| compound | space group | system | theory | minimum direct G0W0 band gap (HSE06 starting point) [eV] | minimum direct gap minus fundamental gap (G0W0 on HSE06) [eV] | measured |
|---|---|---|---|---|---|---|
| Al2AgNaSe4 | I-4 | - | G0W0@HSE06 | 3.66 | 0.13 | - |
| In3GaP4 | P-43m | - | G0W0@HSE06 | 1.83 | 0.00 | In0.75Ga0.25P (P63mc): band gap 1.6 eV (nanostructure, 10 K, photoluminescence assigned to band-to-band emission) |
| ZnWO4 | P2/c | - | G0W0@HSE06 | 4.95 | 0.09 | - |
| Ga2HgSe3 | Pmma | start: HSE06 | G0W0@HSE06 | 1.42 | 0.23 | - |